Simulation summary

Cs6OCl4 (R-3c) was studied in HSE06@PBE, where its calculated VBM–CBM gap equals 3.71 eV.
Within DFT-PBE, NaLaZr$_{2}$O$_{6}$ (Pmma) ((010) in-plane biaxial strain of +3.6%) is found to have an average volume per atom of 14.4 Å³/atom.
MoRe (R$\bar{3}$m) (at a pressure of 16 GPa) was studied in DFT-PBE, where its mass density equals 15.95 g/cc, its mean nearest-neighbor separation equals 2.747 angstrom and its minimum nearest-neighbour distance for Mo equals 2.747 angstrom.
Within DFT (LDA), Ti$_{3}$MoN$_{2}$ (Imm2) (uniaxial strain ∥ [010]: -0.75%) is found to have a density of states within about 0.2 eV of the Fermi energy of 0.661 states/eV per atom, a total energy per atom referenced to zero strain of 0.667 meV/atom and a σ$_{uniaxial}$ (tensile > 0) of -2.549 GPa.
LiMg$_{2}$Ga (Fm$\bar{3}$m) was studied in vdW-DF-C09, where its bulk modulus K equals 41 GPa.
Within PET-MAD-S 1.6 (machine-learned potential), L12 PdCu3 (Pm-3m) is found to have an average volume per atom of 12.4 Å³/atom. As measured, PdCu3 (Pm-3m) has a volume of 12.56 Å³/atom (diffraction).
rock-salt BaTe (Fm-3m) was studied in DFT-PBEsol, where its calculated smallest valence-to-conduction band gap at the same k-point equals 1.812 eV.
HgCdTe$_{2}$ (P$\bar{4}$m2) was studied in WC, where its calculated VBM–CBM gap equals 0.00 eV.
Within MACE-MPA-0 (machine-learned potential), GdTiO2S (P4/mmm) is found to have a formation energy of -2.52 eV per atom.
Within DFT-r2SCAN, MgZnO$_{2}$ (Cmmm) ((001) in-plane biaxial strain of -0.8%) is found to have a total energy per atom referenced to zero strain of 0.664 meV/atom and an average in-plane stress (tensile positive) of -1.040 GPa.
Zr6CuZn (Pm-3) was studied in DFT-PBEsol, where its formation energy equals -0.09 eV per atom.
CoCuAl$_{2}$ (R3m) (+3% biaxial strain in (10$\bar{1}$0), no Poisson relaxation) was studied in DFT-PBE, where its density of states within about 0.2 eV of the Fermi energy equals 0.774 states/eV per atom, its average v$_{F}$ equals 3.077 10⁵ m/s, its spin polarisation in the vicinity of the Fermi level equals -48.08 %, its maximum atom-resolved spin moment equals 1.241 Bohr magnetons, its total energy per atom referenced to zero strain equals 17.34 meV/atom and its average in-plane stress (tensile positive) equals 6.558 GPa.
Within DFT-PBE, MnCuHg2 (P4/mmm) is found to have a net spin moment of 0.97 μ_B/atom.
PbSi$_{2}$C$_{3}$ (P3m1) was studied in GW (G0W0 from PBE), where its calculated smallest valence-to-conduction band gap at the same k-point equals 1.804 eV.
TaNbO$_{5}$ (P2/m) was studied in DFT-PBE, where its CBM effective mass equals 1.41 m_e.
A two-dimensional structure of TiSnS$_{4}$ was studied in DFT-PBEsol (remark: doubtful), where its vacuum work function equals 6.28 eV.
Ga$_{2}$AlNAs$_{2}$ (P3m1) ((0001) in-plane biaxial strain of +0.75%) was studied in TPSS, where its calculated VBM–CBM gap equals 0.00 eV.
InSc2AlN4 (P-4m2) (+1.5% biaxial strain in the (001) plane, other dimensions held) was studied in r²SCAN0 (remark: doubtful: the k-points may have missed a band edge, or a crossing of bands), where its calculated VBM–CBM gap equals 3.83 eV.
A two-dimensional structure of Bi$_{3}$SbSe$_{6}$ (-1% in-plane uniaxial strain perpendicular to the shortest lattice vector) was studied in PBE0@PBE, where its ionization potential equals 6.40 eV.
Ta$_{2}$TiCrO$_{8}$ (Imm2) was studied in PET-OMat-S (machine-learned potential), where its average volume per atom equals 11.4 Å³/atom.
Within DFT (LDA), KAs4O6I (P6/mmm) is found to have a calculated smallest valence-to-conduction band gap at the same k-point of 2.929 eV.
Within DFT-PBEsol, Al$_{8}$P$_{3}$As$_{5}$ (Pm) is found to have an average volume per atom of 22.0 Å³/atom.
Within DFT-r2SCAN, CaPbZrHfO$_{6}$ (I$\bar{4}$) (remark: doubtful: it includes the strain energy of another functional's geometry) is found to have a formation energy of -3.21 eV per atom.
Zr$_{4}$CdAlC$_{2}$ (P$\bar{6}$m2) was studied in DFT-PBE, where its unit cell dimension a equals 3.321 angstrom, its c lattice constant equals 14.96 angstrom, its mass density equals 6.139 g/cc, its mean nearest-neighbor separation equals 2.502 angstrom, its minimum distance from Cd to its nearest neighbors equals 3.220 angstrom and its maximum first-shell bond length around cadmium equals 3.321 angstrom.